DFT results

HfAgCuAl (space group F-43m, #216) / PET-OMat-S (machine-learned potential) / atomic volume: 16.5 Å^3/atom
FeNi₅ (space group P4/mmm, #123) / WC / density of states N(E) averaged over approximately EF ± 0.2 eV: 1.247 states/eV per atom / spin polarisation in the vicinity of the Fermi level: -72.52 % / maximum spin magnetic moment on a single atom: 2.652 Bohr magnetons
Mn8Sn (space group I4/mmm), +2% uniaxial strain along [001] / r2SCAN+SOC / density of states N(E) averaged over approximately EF ± 0.2 eV: 1.030 states/eV per atom
RuAgCu₂ (space group P2/m, #10), +2.4% equibiaxial strain in (001) / PET-OMat-S (machine-learned potential) / E_strain: 14.80 meV/atom / avg. in-plane stress (+ = tension): 6.693 GPa
Ti2Zn3Al3 (space group Pmmm) / PBEsol / atomic volume: 14.7 Å^3/atom
Li₂HCl (space group R-3m, #166), +3% equibiaxial strain in (0001) / vdW-DF-cx / harmonic mean of the directional hole effective masses: 0.857 mₑ / E_strain: 5.641 meV/atom / avg. in-plane stress (+ = tension): 2.240 GPa
AuGa (space group P2₁/m, #11) / HSE06 (remark: doubtful) / mean carrier speed at the Fermi energy: 9.870 10⁵ m/s
WAl8 (space group I4/mmm), -1% biaxial strain in the (001) plane / MN12-L / calculated bandgap energy: 0.00 eV
Rb₂Ga₂As₂O (space group C2/m, #12) / MACE-MPA-0 (machine-learned potential) / frequency of the lowest Γ-point optical mode (negative values denote imaginary frequencies): 54.47 cm^-1
Ni₃Au₂AgGe₂ (space group Amm2, #38) / r2SCAN / ρ: 11.51 g/cc / average nearest-neighbor distance: 2.477 Å / a-axis lattice constant: 3.560 Å / cell length b: 7.856 Å / cell parameter along the c axis: 8.496 Å / ⟨d⟩ from the Ge site to its 12 NNs: 2.769 Å
BaSrPt₂Si₂ (space group P-6m2, #187) / PET-OMAD-S (machine-learned potential) / ΔHf: -0.90 eV/atom
Al₇P₂As₃Sb₂ (space group R3m, #160) / r2SCAN / harmonic mean of the directional hole effective masses: 0.312 mₑ
CsMnVF₆ (space group P-31c, #163) / r2SCAN / atomic volume: 18.7 Å^3/atom
Ag2AuCu5 (space group Amm2), at 15 GPa / r2SCAN / atomic volume: 12.6 Å^3/atom
SrZnSi (space group P-6m2, #187), using the LaZnSi cell parameters / r2SCAN / elastic tensor component C13: 36.10 GPa / elastic tensor component C33: 102.0 GPa / elastic tensor component C44: 41.65 GPa / Poisson's ratio (Hill): 0.215 / longitudinal sound velocity vl (polycrystalline): 5.450 km s⁻¹ / S-wave velocity of the polycrystalline material: 3.284 km s⁻¹
Ag2TiSSe2 (space group Cmc21) / PBEsol (remark: doubtful: the gap is so narrow that the bands may be inverted) / me*: 0.87 mₑ
Nb2NiAl3 (space group P63/mmc), +2.4% biaxial strain in the (10-10) plane / r2SCAN / density of states N(E) averaged over approximately EF ± 0.4 eV: 0.488 states/eV per atom / E_strain: 18.53 meV/atom / avg. in-plane stress (+ = tension): 8.245 GPa
CuMoF₆ (space group P3, #143) / N12 (remark: doubtful: it includes the strain energy of another functional's geometry) / E − E(R-3 ordering): 104.6 meV/atom
GeSc₄STe₆ (space group P-3m1, #164) / r2SCAN+rVV10 (remark: doubtful: the gap is so narrow that the bands may be inverted) / me*: 0.80 mₑ
Ti₂NiAl₃ (space group R-3m, #166), using the Hf₂NiAl₃ cell parameters / r2SCAN / elastic tensor component C13: 39.32 GPa / elastic tensor component C33: 191.9 GPa / elastic tensor component C44: 70.26 GPa / maximum spin magnetic moment on a single atom: 1.008 Bohr magnetons / Poisson's ratio (Hill): 0.182 / longitudinal sound velocity vl (polycrystalline): 6.893 km s⁻¹
Rh5Cu3 (space group Cmmm) / MACE-MPA-0 (machine-learned potential) / bulk modulus K: 193 GPa
CaCd₂S₃ (space group C2/m, #12) / HSE06 / ΔHf: -1.20 eV/atom
TiNbGa₂As₂ (space group P4mm, #99), using the TiNbSi₂As₂ cell parameters / TM (remark: doubtful: the cell isn't fully relaxed) / density of states N(E) averaged over approximately EF ± 0.2 eV: 0.448 states/eV per atom
Y4SSe5 (space group C2/m) / HSE06 / calculated bandgap energy: 0.98 eV
Sr₂PdCd (space group P4/mmm, #123) / r2SCAN / ΔHf: -0.43 eV/atom
LaCoAl₂ (space group Cmcm, #63) / PBE / net magnetization: 0.00 Bohr magnetons per atom
C₂H₉N₅O₇ (space group P-1, #2) / r2SCAN+D3(BJ) (remark: doubtful) / a-axis lattice constant: 3.611 Å; vs experiment: a = 3.713, b = 9.097, c = 12.626 Å (single crystal, 173 K, single-crystal X-ray diffraction, on the paper's own axes)
TaTiRu10 (space group Pmmm) / PBEsol / calculated bandgap energy: 0.00 eV
YTiH6 (space group Fm-3m) / LDA / atomic volume: 14.3 Å^3/atom
ordered Ta₀.₂₅Nb₀.₇₅Fe₂ (space group R3m, #160), spin-polarized, FM / mBEEF / net magnetization: 1.00 Bohr magnetons per atom
W₃C₂ (space group Cmcm, #63) / r2SCAN / atomic volume: 11.4 Å^3/atom
C₇H₃IN₄ (space group P2₁, #4), at 4.5 GPa / rVV10 / harmonic mean of the directional hole effective masses: 0.887 mₑ